Simulation summary

compound & symmetry & case & functional & result & experiment \\
\hline
Na4IrO4 & I4/m & -1.2% uniaxial strain along [110] & GGA-PBE & mean atomic volume 14 A^3/atom & - \\
cubic Na$_3$SbO$_4$ (sodium orthoantimonate) & P$\bar{4}$3n, No. 218 & (111) in-plane biaxial strain of +2% & r²SCAN & mean atomic volume 15 A^3/atom & unstrained Na3SbO4 (P2/c): volume 12.21 Å³/atom (diffraction) \\
MgZn3O4 & Pm & Pm order with 42% unlike pairs & rigid-ion Morse (force field) & ΔE relative to the Pm ordered structure (38% unlike pairs) -0.173 meV/atom & - \\
orthorhombic Ti$_2$N$_2$O & Cmc2$_1$, No. 36 & - & r²SCAN & distance from N to its farthest first-shell neighbor 1.921 Å & - \\
trigonal In$_3$GaSe$_3$S & P3m1, No. 156 & - & WC & calculated min. direct gap 0.301 eV & - \\
orthorhombic Pt$_2$InP & Pmn2$_1$, No. 31 & ε_[001] = +2%, uniaxial & DFT-LDA & DOS within ~0.2 eV of E$_F$ 0.300 states/eV per atom & - \\
cubic SrZrFe$_4$ & F$\bar{4}$3m, No. 216 & P = 16 GPa & GGA-PBE & cell length a 6.973 Å; density ρ 7.878 g/cm3; average nearest-neighbour interatomic distance 2.599 Å; shortest bond length from Sr to its first coordination sphere 2.892 Å; distance from Sr to its farthest first-shell neighbor 3.020 Å; change in cell volume -13.19 % & - \\
SnTe (tin telluride) & - & 2D sheet & GGA-PBE & calculated min. direct gap 0.721 eV & - \\
CuFeOTe & P4/nmm & - & SCAN & DOS within ~0.2 eV of E$_F$ 0.642 states/eV per atom; DOS spin polarization near E$_F$ -53.29 %; largest atomic spin magnetic moment 3.712 μB & - \\
monoclinic ZnSn$_2$GeO$_4$ & Cm, No. 8 & - & GW (G0W0 from PBEsol) & calculated bandgap 1.8 eV & - \\
cubic PdNi & Pm$\bar{3}$m, No. 221 & - & GGA-PBE & enthalpy of formation 0.1 eV/atom & - \\
L12 Fe$_3$Pt & - & - & GGA-PBEsol & elastic Debye temperature θ$_D$ 321.2 K & - \\